Simulation summary

Crystal, Symmetry, System, Method, Remark, Result, lab value
tetragonal Pd9Au2Ag, P4/mmm, "cobalt incorporated on the gold sublattice, substitution level 1/4", PBEsol, -, a 3.905 Å; cell parameter along the c axis 11.70 Å; average distance from the dopant site to its 12 nearest neighbors 2.717 Å; atomic volume change ΔΩ/Ω_0 -1.441 %, -
monoclinic CsAsH2 (010) surface, Cm, 8.9 Å thick film, WC, -, ionization potential 3.1 eV, -
LiVSi2O6 pyroxene, -, -, PBEsol, -, V/N 10 Å3/atom, "volume 10.33 Å³/atom (293 K, diffraction)"
monoclinic Fe4Pt3Pd2, C2/m, -, EAM (force field), -, softest optical mode frequency at q = 0 (negative if unstable) 66.60 cm-1, -
orthorhombic TiS5, Cmcm, "2D sheet, layer count 1", rVV10, -, work function φ 5.4 eV, -
trigonal InGa5S6, P3m1, "zinc incorporated on the indium sublattice, substitution level 1/4", LDA, -, calculated largest gap near E_F 0.980 eV; calculated HOMO-LUMO energy gap ΔE_HL 0.000 eV, -
orthorhombic MgZn2HgSTe3, Amm2, -, HSE06, -, average electron effective mass 0.11 m0, -
Sc5Sb4Bi, Immm, "neutral Sc interstitial, 30-atom cell, from the pure elements", r²SCAN+SOC, doubtful: it includes the strain energy of another functional's geometry, formation enthalpy 2.7 eV, -
Ir2Pt, I4/mmm, "(100) surface, 6.8 Å film", HSE06, -, DOS near E_F (about ±0.2 eV) 0.908 states/eV per atom, -
rhombohedral Ba2Pd6SiP, R-3m, "neutral silicon antisite on the palladium site, 30 atoms per supercell", r2SCAN, -, average displacement of first-nearest-neighbor atoms away from the defect site -0.162 Å; max. displacement of host atoms 0.295 Å, -
tetragonal Ta4Pt, I4/m, "nickel incorporated on the platinum sublattice, substitution level 1/5", r2SCAN, -, DOS near E_F (about ±0.4 eV) 0.761 states/eV per atom, -
orthorhombic InGaS2Se, Cmc2_1, "2D sheet, layer count 3", HSE06+D3, doubtful: the cell may not be fully relaxed, calculated band-gap energy 2.6 eV, -